Within r²SCAN, PtYb (No. 221) (+2.4% biaxial strain in the (111) plane) (remark: doubtful) is found to have a lattice constant a of 3.472 Å, a density of 14.62 g/cm³, a mean distance to the nearest neighbour of 2.918 Å, a shortest distance from Pt to its first shell of neighbours of 2.918 Å, a longest distance from Pt to its first shell of neighbours of 3.036 Å and a strain normal to the (111) plane of -2.037 %. As2Sr3 (No. 164) was studied in GGA-PBEsol, where its lattice constant a equals 5.213 Å, its lattice constant c equals 6.729 Å, its density equals 4.327 g/cm³, its mean distance to the nearest neighbour equals 3.135 Å and its shortest distance from Sr to another atom equals 3.084 Å. C12H8AgN5O3 (No. 5) (at 4 GPa) was studied in r²SCAN+D3(BJ), where its lattice constant a equals 26.33 Å, its lattice constant b equals 6.100 Å, its lattice constant c equals 3.309 Å, its density equals 2.383 g/cm³, its mean distance to the nearest neighbour equals 1.190 Å and its shortest distance from H to its first shell of neighbours equals 1.076 Å. Within HSE, SrSnZr2O6 (R3) is found to have a lattice constant a of 5.553 Å, a lattice constant c of 18.00 Å, a density of 5.024 g/cm³, a mean distance to the nearest neighbour of 2.121 Å, a shortest distance from Sn to its first shell of neighbours of 2.154 Å and a longest distance from Sn to its first shell of neighbours of 2.154 Å. Within r²SCAN, CoGeIn2O6 (No. 146) is found to have a lattice constant a of 5.275 Å, a lattice constant c of 13.88 Å, a density of 6.813 g/cm³ and a mean distance to the nearest neighbour of 1.969 Å. Within rVV10, C6H9N3S2 (P21) is found to have a lattice constant a of 6.061 Å, a lattice constant b of 7.406 Å, a lattice constant c of 10.30 Å, a density of 1.346 g/cm³, a mean distance to the nearest neighbour of 1.186 Å and a β of the conventional cell of 92.09 °. Al4CO4 (No. 36) (-1% uniaxial strain along [100]) was studied in HSE, where its lattice constant a equals 5.676 Å, its lattice constant b equals 8.587 Å, its lattice constant c equals 9.122 Å, its density equals 2.748 g/cm³, its mean distance to the nearest neighbour equals 1.797 Å and its shortest distance from C to its first shell of neighbours equals 1.892 Å. When Al4CO4 (Cmc21) is measured, a = 5.76, b = 8.537, c = 9.121 Å (diffraction, on the paper's own axes). C14H10N4O4 (No. 2) was studied in HSE06+D3, where its lattice constant a equals 3.743 Å, its lattice constant b equals 7.558 Å, its lattice constant c equals 12.28 Å, its density equals 1.471 g/cm³, its mean distance to the nearest neighbour equals 1.137 Å and its shortest distance from H to its first shell of neighbours equals 1.045 Å. Measurements on it find a = 3.684, b = 7.582, c = 12.451 Å (single crystal, 298 K, single-crystal X-ray diffraction, on the paper's own axes). CoFe14Ga (No. 65) was studied in GGA-PBEsol, where its lattice constant a equals 5.643 Å, its lattice constant b equals 7.927 Å, its lattice constant c equals 7.927 Å, its density equals 8.528 g/cm³ and its mean distance to the nearest neighbour equals 2.419 Å. C2Cl4N3P (No. 63) was studied in HSE06+D3, where its lattice constant a equals 7.291 Å, its lattice constant b equals 12.88 Å, its lattice constant c equals 8.769 Å, its density equals 1.927 g/cm³, its mean distance to the nearest neighbour equals 1.553 Å and its shortest distance from N to its first shell of neighbours equals 1.306 Å. Within r²SCAN, LuN2Y (No. 164) (at 8 GPa) is found to have a lattice constant a of 3.364 Å, a lattice constant c of 16.48 Å, a density of 9.002 g/cm³, a mean distance to the nearest neighbour of 2.376 Å, a shortest distance from Lu to its first shell of neighbours of 2.360 Å and a longest distance from Lu to its first shell of neighbours of 2.361 Å. MnP-type GeNi (-1% uniaxial strain along [001]) was studied in r²SCAN, where its lattice constant a equals 5.335 Å, its lattice constant b equals 3.448 Å, its lattice constant c equals 5.750 Å, its density equals 8.246 g/cm³, its mean distance to the nearest neighbour equals 2.322 Å and its shortest distance from Ni to its first shell of neighbours equals 2.322 Å. Experimentally, GeNi (Pnma) has a = 5.4, b = 3.45, c = 5.85 Å (powder, X-ray diffraction, on the paper's own axes).